DFT (PBE) gives KScSnS4 (P21/m) an average volume per atom of 27.0 Å3/atom.
r2SCAN+rVV10 predicts that ICl3 (P-1) has a magnetization M of 0.00 Bohr magnetons per atom.
DFT (PBE) gives Mg$_2$As$_2$O$_5$ (C2/c) a magnetization M of 0.00 Bohr magnetons per atom.
r2SCAN+U predicts that Li$_4$Cr$_3$F$_{12}$ (Pnnn) has a formation energy of -3.04 eV per atom.
r2SCAN+U gives La3PrFe4O12 (Pm) (remark: 4f moments left out) a site magnetic moment (max.) of 3.93 μ_B, a magnetisation μ$_{0M}$ of 0.00 T and an E(lowest non-FM order) − E(FM) of -238 meV per magnetic atom.
r2SCAN meta-GGA gives Mn2NiCuAs2 (P-4m2) a site magnetic moment (max.) of 3.97 μ_B, a magnetisation μ$_{0M}$ of 1.12 T, an abs(P(E$_F$)) of 100 % and an E(lowest non-FM order) − E(FM) of 109.8 meV per magnetic atom.
r2SCAN meta-GGA gives CsMnSbAs (I4/mmm) a formation energy of -0.51 eV per atom.
HSE06 hybrid DFT predicts that Th$_3$Pt$_4$Sb$_4$ (I$\bar{4}$2m) has a theoretical smallest valence-to-conduction band separation at the same k-point of 1.19 eV.
r2SCAN+rVV10 predicts that RbTlS (F-43m) has a theoretical band gap E$_g$ of 1.48 eV.
r2SCAN meta-GGA predicts that Ba$_2$V$_3$O$_9$ (P2$_1$) has a ρ of 4.55 g/cm³, an E$_{compound}$ − E$_{competing}$ phases of 3 meV per atom and an E$_{coh}$ per atom of 6.08 eV per atom.
r2SCAN+U gives Mo$_2$O$_5$ (Cmmm) a site magnetic moment (max.) of 0.66 μ_B, a magnetisation μ$_{0M}$ of 0.25 T, an abs(P(E$_F$)) of 100 % and an E(lowest non-FM order) − E(FM) of 7 meV per magnetic atom.
r2SCAN meta-GGA predicts that BaCuGe (P6$_3$/mmc) has a modulus of rigidity (G) of 22 GPa and an E-modulus of 57 GPa.
HSE06 hybrid DFT predicts that Sr2BC2N2(CN) (Cm) has a formation energy of -0.26 eV per atom.
r2SCAN meta-GGA predicts that Sc2CoGe2 (C2/m) has a ρ of 5.75 g/cm³, an E$_{coh}$ per atom of 4.87 eV per atom and a DOS at E$_F$ of 0.566 per eV per atom.
r2SCAN meta-GGA gives NaScSi2O6 (Pbcn) a theoretical band gap E$_g$ of 5.53 eV.
PBE0 predicts that CsF3 (R-3m) has a magnetization M of 0.00 Bohr magnetons per atom.
G0W0 with the Wannier-Mott model (from r2SCAN) gives LiZn$_2$AlS$_4$ (I$\bar{4}$) an energy of the lowest-lying direct excitonic state at the G₀W₀+BSE level of 4.60 eV.
DFT (PBE) predicts that K$_2$Ni(OH)$_6$ (R$\bar{3}$) has a magnetization M of 0.00 Bohr magnetons per atom.
r2SCAN meta-GGA gives SbPO$_4$ (P2$_1$/m) a magnetization M of 0.00 Bohr magnetons per atom.
DFT (PBE) gives Ti$_8$O (P$\bar{3}$m1) a formation energy of -0.63 eV per atom.
r2SCAN meta-GGA gives Na$_2$MgSn (P6$_3$/mmc) a ρ of 2.85 g/cm³, an E$_{compound}$ − E$_{competing}$ phases of -39 meV per atom and an E$_{coh}$ per atom of 2.07 eV per atom.
rev-vdW-DF2 gives K$_2$Mo$_2$Br$_5$Cl$_3$ (C2) a magnetization M of 0.00 Bohr magnetons per atom.
DFT (PBE) predicts that CrNb$_3$N$_4$ (Pm$\bar{3}$m) has a site magnetic moment (max.) of 2.40 μ_B, a magnetisation μ$_{0M}$ of 0.32 T, an abs(P(E$_F$)) of 0.0 % and an E(lowest non-FM order) − E(FM) of 122 meV per magnetic atom.
r2SCANh gives Li4Ba3Ti2N6 (Pnnm) a magnetization M of 0.00 Bohr magnetons per atom.
DFT (PBE) predicts that HgSO$_4$ (Pmn2$_1$) has a formation energy of -0.99 eV per atom. In experiments on it, the formation enthalpy is -707.4 kJ/mol (powder, standard thermochemical table).
r2SCAN+rVV10 predicts that Cs$_3$Mo$_5$S$_{10}$Br$_3$ (Pmn2$_1$) has a magnetization M of 0.00 Bohr magnetons per atom.
r2SCAN meta-GGA predicts that trigonal Na$_4$Ti$_5$O$_{12}$ has a formation energy of -2.98 eV per atom.
r2SCAN meta-GGA predicts that Li$_3$Tc$_3$Ir$_4$Pd$_2$ (P$\bar{6}$m2) has a modulus of rigidity (G) of 80 GPa and an E-modulus of 209 GPa.
r2SCAN meta-GGA gives a (112)-oriented surface of LaNi$_2$B$_2$C (I4/mmm) (no spin) a surface energy σ of 1.31 J/m2.
r2SCAN+rVV10 gives KBi$_2$O$_4$ (R32) a formation energy of -1.22 eV per atom.
r2SCAN meta-GGA gives Ca$_3$ReN$_3$ (P6$_3$/m) a magnetization M of 0.29 Bohr magnetons per atom.
G0W0@r2SCAN gives BaHgO2 (R-3m) an offset of the lowest direct bandgap above the fundamental bandgap in one-shot GW before excitonic corrections of 0.07 eV.